First-principles data

Calculations on TiV (space group I41/amd, no. 141) with MACE-MPA-0 (machine-learned potential) yield a volume of 15 Å³/atom.

With AM05, we obtain for SnGe3Te4 (space group Cm) a volume of 28 Å³/atom.

With GFN1-xTB (tight binding), we obtain for Ti3SnO8 (space group C2/m) (-1.2% biaxial strain in the (001) plane) a volume of 9 Å³/atom.

With DFT-PBEsol, we obtain for Hf2ZrGeO8 (space group Amm2, no. 38) a volume of 11 Å³/atom.

With DFT-PBEsol, we obtain for La2ZnVO6 (space group P4/mmm) a volume of 12 Å³/atom.

Calculations on Si5CGe4 (space group R3m, no. 160) (ε_[0001] = -2%, uniaxial) with MACE-MPA-0 (machine-learned potential) yield a volume of 19 Å³/atom.

Calculations on Ge3Si8C (space group Cm, no. 8) (ε_[100] = -4.5%, uniaxial) with DFT-r2SCAN yield a volume of 19 Å³/atom.

With GFN1-xTB (tight binding), we obtain for GaAlP2 (space group P3m1) a volume of 22 Å³/atom.

With SevenNet-l3i5 (machine-learned potential), we obtain for Pb4Sb2O (space group I4/mmm, no. 139) a volume of 29 Å³/atom.

With DFT-PBEsol, we obtain for VAlO3 (space group R32) (+1% uniaxial strain along [11-20]) a volume of 9 Å³/atom.

Calculations on TiSiC2 (space group P-6m2, no. 187) with r2SCAN+rVV10 yield a volume of 11 Å³/atom.

In the lab, BaSb2 (P21/m) shows a volume of 35.13 Å³/atom (diffraction). Calculations on BaSb2 (space group P6/mmm, no. 191) with DFT-r2SCAN yield a volume of 37 Å³/atom.

Calculations on Hf3Zr2N5 (space group R-3m, no. 166) (ε_[010] = +1.5%, uniaxial) with PET-OMat-S (machine-learned potential) yield a volume of 12 Å³/atom.

Calculations on HfZrC2 (space group R-3m, no. 166) (-0.5% isotropic strain within the (0001) plane) with DFT-PBEsol yield a volume of 12 Å³/atom.

In experiments on unstrained LiH (Fm-3m), the volume is 8.45 Å³/atom (diffraction). With rev-vdW-DF2, we obtain for LiH (space group Fm-3m) (-1% biaxial strain in the (001) plane) a volume of 8 Å³/atom.

With DFT (LDA), we obtain for PbSnCO (space group P3m1, no. 156) a volume of 18 Å³/atom.

With MACE-MPA-0+D3(BJ) (machine-learned potential), we obtain for BiSbSe3 (space group R3m, no. 160) (ε_[11-20] = -1.5%, uniaxial) a volume of 27 Å³/atom.

Calculations on WMo3S8 (space group Pmm2, no. 25) (+0.8% isotropic strain within the (001) plane) with PET-OMat-S+D3(BJ) (machine-learned potential) yield a volume of 18 Å³/atom.

Calculations on TaWMoP3 (space group P3m1, no. 156) with PET-MAD-S 1.6 (machine-learned potential) yield a volume of 15 Å³/atom.

With MACE-MPA-0 (machine-learned potential), we obtain for Pb3HgTaP4 (space group P-43m, no. 215) (at 8 GPa) a volume of 25 Å³/atom.

With DFT (LDA), we obtain for K2AgSbBr6 (space group Fm-3m, no. 225) (at 2 GPa) a volume of 31 Å³/atom.

With SevenNet-0 (machine-learned potential), we obtain for ScGaB2N4 (space group P-42m) a volume of 9 Å³/atom.

With EAM (force field), we obtain for PtCoPd6 (space group R-3m, no. 166) a volume of 15 Å³/atom.

Calculations on Pt4GeSi3 (space group Pm, no. 6) with PET-MAD-S 1.6 (machine-learned potential) yield a volume of 15 Å³/atom.